Computed values

SevenNet-l3i5 (machine-learned potential) run on RhScGe [P6̄2m, hexagonal] finished: volume = 16.7 Å³/atom
GGA-PBEsol run on GaAlNi₄TiSc [Imm2, orthorhombic] finished: volume = 13.5 Å³/atom
r2SCAN+rVV10 run on ZrRb₂Cl₂I₄ [C2/m, monoclinic] finished: volume = 36.8 Å³/atom
HSE06 run on BiZn₄Sr₄As₃F₄ [I4mm, tetragonal] finished: volume = 20.4 Å³/atom
r²SCAN run on Ga₂In₂N₃As [R3m, rhombohedral] finished: volume = 16.1 Å³/atom
GGA-PBEsol run on Al₂Ni₃PdHf₂ [P3m1, trigonal] finished: volume = 14.7 Å³/atom
PET-OMat-S (machine-learned potential) run on Zn5Cd3Hg2Se2Te8 [Pm] finished: volume = 31.7 Å³/atom
HISS+SOC run on LaSi [Cmcm] finished: volume = 25.6 Å³/atom; vs lab value: LaSi (Pnma): volume 25.16 Å³/atom (diffraction)
HSE06 run on IrAsSe [P2₁3, cubic] finished: volume = 17.5 Å³/atom
MACE-MPA-0 (machine-learned potential) run on BaPbVO4 [Cmcm] finished: volume = 15.2 Å³/atom
SevenNet-l3i5 (machine-learned potential) run on Pt₄SrBaGeSb₃ [I2₁2₁2₁, orthorhombic] finished: volume = 23.7 Å³/atom
rev-vdW-DF2 run on Pd₃PtTe₈ [C2/m, monoclinic] finished: volume = 24.9 Å³/atom
GGA-PBEsol run on PtTaGe [Pnma, orthorhombic] finished: volume = 15.7 Å³/atom
GGA-PBEsol run on AuZr₃C [Cmcm, orthorhombic] finished: volume = 17.6 Å³/atom
r2SCAN+D3(BJ) run on TaZrHfS₆ [Cm, monoclinic] finished: volume = 21.3 Å³/atom
r2SCAN+SOC run on Rh2AsBi [P21/c] finished: volume = 18.6 Å³/atom
r²SCAN run on NiLaGe [P4/nmm, tetragonal] finished: volume = 20.9 Å³/atom
GGA-PBEsol run on Ba₂As [I4/mmm, tetragonal] finished: volume = 35.7 Å³/atom; vs lab value: volume 38.07 Å³/atom (diffraction)
vdW-DF3-opt1 run on W2Mo4RuIr [Pmmm] finished: volume = 15.3 Å³/atom
MACE-MPA-0 (machine-learned potential) run on Ag₂Rh₄Sc₂B [I4/mmm, tetragonal] finished: volume = 15.3 Å³/atom
r2SCAN+SOC run on TiMo3 [Immm] finished: volume = 15.6 Å³/atom
PET-OMat-S (machine-learned potential) run on CuNiYSi₂ [I4̄m2, tetragonal] finished: volume = 15.3 Å³/atom
r²SCAN run on ZnCo₂Si [Fm3̄m, cubic] finished: volume = 10.7 Å³/atom
PET-OMat-S (machine-learned potential) run on AuPdCo₂La₄C₂ [I4/mmm, tetragonal] finished: volume = 20.8 Å³/atom
rev-vdW-DF2 run on Zn₄Sb₃PI₄ [Cm, monoclinic] finished: volume = 32.5 Å³/atom
GGA-PBEsol run on SrCuBi [P63/mmc] finished: volume = 26.7 Å³/atom
PET-OMat-S (machine-learned potential) run on Ru2Ni2Cu3 [R3m] finished: volume = 12.3 Å³/atom
N12 run on MgHgZn6SeSTe6 [Cm] finished: volume = 27.6 Å³/atom
GGA-PBEsol run on auricupride (Cu₃Au) finished: volume = 12.8 Å³/atom; vs lab value: volume 13.08 Å³/atom (diffraction)
r²SCAN run on α-OsP4 [P21/c] finished: volume = 15.5 Å³/atom
MACE-MPA-0 (machine-learned potential) run on Ga₃AlCu₄Ir₄Zr₄ [P4̄3m, cubic] finished: volume = 15.9 Å³/atom
GGA-PBEsol run on BiSr₂F₂ [I4/mmm, tetragonal] finished: volume = 23.2 Å³/atom